Crystal, Symmetry, Case, Functional, Remark, Result, lab value
MnPt7, Cmmm, -0.75% biaxial strain in the (001) plane, GGA-PBEsol, -, density of states within about 0.2 eV of the Fermi energy 1.218 states/eV per atom; spin polarization near EF 21.74 %; maximum local spin moment 3.601 μ_B; strain energy Es 1.517 meV/atom; mean in-plane stress σ∥ (positive = tensile) -2.223 GPa, -
HgBe4Se2Te3, R3m, -, MACE-MPA-0+D3(BJ) (machine-learned potential), -, ΔHf -0.32 eV/atom, -
L12 Cu3Au, Pm-3m, -, SevenNet-0 (machine-learned potential), -, ΔHf -0.02 eV/atom, formation enthalpy -29 kJ/mol (320 K)
TiSn2S4Se2, C2/m, -, rev-vdW-DF2, -, average volume per atom 22.7 Å3/atom, -
Cu4 Li1 Mn7, Pmm2, -, SevenNet-0 (machine-learned potential), -, min. optical phonon freq. at Γ (imag. as negative) 65.15 cm^-1, -
Bi1 S4 Ta1, C2/m, -, r²SCAN+D3(BJ), -, density of states within about 0.2 eV of the Fermi energy 0.079 states/eV per atom, -
ordered Al0.5Ga0.5Te, P4/nmm, -, HSE, "doubtful: the k-mesh, or the interpolation on it, may be too coarse", density of states within about 0.2 eV of the Fermi energy 0.383 states/eV per atom, -
Ga7AlN4P4, P3m1, -, PET-OMat-S (machine-learned potential), -, average volume per atom 16.1 Å3/atom, -
Ag1 Hf5 In4, P4/mmm, -, r²SCAN, -, density of states within about 0.2 eV of the Fermi energy 0.558 states/eV per atom, -
O4 Pb1 Sr3, Pm-3m, lattice fixed to that of Sr3CaO4, MACE-MPA-0 (machine-learned potential), -, bulk modulus B0 105 GPa, -
As1 Mn2 P1 Pt10, I4/mmm, in the ferromagnetic phase, rMS-RPBEl, -, calculated band gap 0.00 eV, -
γ-TiCu, -, -, LDA, -, average volume per atom 13.4 Å3/atom, volume 14.22 Å³/atom (diffraction)
F6 Ge1 Rh1, R-3, -, GGA-PBEsol, -, average volume per atom 12.4 Å3/atom, -
Na2 Si1 Sr1 Te4, I222, -, r²SCAN, -, ΔHf -0.97 eV/atom, -
O4 Si1 Zn2, I-42d, "ε_[001] = -2%, uniaxial", rigid-ion Morse (force field), -, average volume per atom 11.3 Å3/atom, unstrained O4 Si1 Zn2 (R-3): volume 12.52 Å³/atom (diffraction)
Bi3 Mn1 Ni2 S6, C2/m, -, MACE-MPA-0 (machine-learned potential), -, bulk modulus B0 72 GPa, -